formula  space group  case  experiment  functional  remark  result
MgZn3O4  P-43m  -  -  r²SCAN  -  lowest optical-branch frequency at the BZ center (negative for an imaginary mode) 134.9 cm-1
rhombohedral Cd4HgSe5  R3m  under 8 GPa pressure  -  r²SCAN  -  atomic volume 26 Å3/atom
monoclinic Ga4Al2N4SbP  Cm  -1.5% (100) biaxial strain  -  r2SCAN+SOC  -  near-Fermi-level density of states (DOS, window half-width ≈ 0.4 eV) 0.064 states/eV per atom; energy relative to the unstrained structure 6.550 meV atom⁻¹; average in-plane stress (σ_xx + σ_yy)/2 (tensile > 0) -4.948 GPa
monoclinic HfS3  P21/m  -  band gap 2.45 eV (monoclinic P2_1/m, single crystal, UV-VIS absorption)  LAK  -  calculated band gap E_g 1.7 eV
Al4NAs2Bi  I-4  -  -  PET-OMAD-S (machine-learned potential)  -  second-order elastic constant C44 47.49 GPa; VRH Poisson's ratio 0.298; polycrystalline longitudinal elastic wave velocity v_l 5.088 km s⁻¹; polycrystalline shear wave velocity 2.728 km s⁻¹; θ_D^el 331.1 K
β-MoB  Cmcm  -  -  r²SCAN  without LO-TO splitting  highest-frequency Γ mode without LO–TO splitting 696 cm-1
Ta5Ni  P2/m  -  -  EAM (force field)  -  atomic volume 17 Å3/atom
C49 HfGe2  -  uniaxial [001] strain of -1%  unstrained HfGe2 (Cmcm): volume 18.03 Å³/atom (diffraction)  PBEsol  -  atomic volume 17 Å3/atom